First-principles data

We ran PBEsol on HSE06 bands with spin–orbit coupling on ScGaAlN3 in P3m1, trigonal and found that its electron mobility at 300 K (mean over directions) is 222.1 cm²/(V s), its electron mobility at 300 K (in the basal plane) is 225.3 cm²/(V s), its electron mobility at 300 K (along c) is 215.8 cm²/(V s), its hole mobility at 300 K (mean over directions) is 100.2 cm²/(V s), its hole mobility at 300 K (in the basal plane) is 34.86 cm²/(V s) and its hole mobility at 300 K (along c) is 230.8 cm²/(V s).
We ran PET-OMat-S (machine-learned potential) on L10 AuCu in P4/mmm (+1% biaxial strain in the (001) plane) and found that its lowest optical phonon at the zone centre (negative if imaginary) is 151.5 cm⁻¹.
When CsCl-type AuMg is calculated with r2SCAN meta-GGA, the electron-phonon coupling constant λ is 0.392 and the electrons' mean free path at 300 K is 16.07 nm.
When CaZn2P2 in P-3m1 (at 20 GPa) is calculated with DFT-LDA, the calculated smallest direct gap is 1.306 eV.
We ran DFT (PBEsol) on D022 TaGa3 (remark: doubtful) and found that its Drude plasma energy (mean over directions) is 2.603 eV, its Drude plasma energy (in the basal plane) is 2.582 eV and its Drude plasma energy (along c) is 2.644 eV.
When WNbCSi in Pmm2 is calculated with DFT (PBE) (remark: doubtful: it includes the strain energy of another functional's geometry), the energy of formation is -0.08 eV/atom.
When WMoCGe in P3m1, trigonal is calculated with r2SCAN meta-GGA, the resistivity times mean free path, ρλ (in the basal plane) is 21.08 10⁻¹⁶ Ω m² and the resistivity times mean free path, ρλ (along c) is 10.78 10⁻¹⁶ Ω m².
When PbTiO3 (lead titanate) in P4mm, tetragonal (+1% biaxial strain in the (001) plane) is calculated with PET-OMAD-S (machine-learned potential), the volume is 12.6 Å³/atom. Experiment gives unstrained PbTiO3 (P4mm) a volume of 12.63 Å³/atom (diffraction).
When SrSi (strontium monosilicide) in Cmcm, orthorhombic (on the lattice of BaSi) is calculated with DFT (PBE) (remark: doubtful), the mean Fermi velocity is 3.760 10⁵ m/s.
We ran SCAN on Ba4SeO3 in Pm-3m, cubic (remark: doubtful: it includes the strain energy of another functional's geometry) and found that its energy of mixing from BaO and BaSe in the Fm-3m structure is 307 meV/atom.
When rock-salt rubidium iodide is calculated with r2SCAN meta-GGA, the volume is 50.8 Å³/atom. When it is measured, the volume is 49.47 Å³/atom (diffraction).
We ran PET-OMAD-S (machine-learned potential) on LiNi3H4 in Pm-3m, cubic and found that its volume is 6.1 Å³/atom.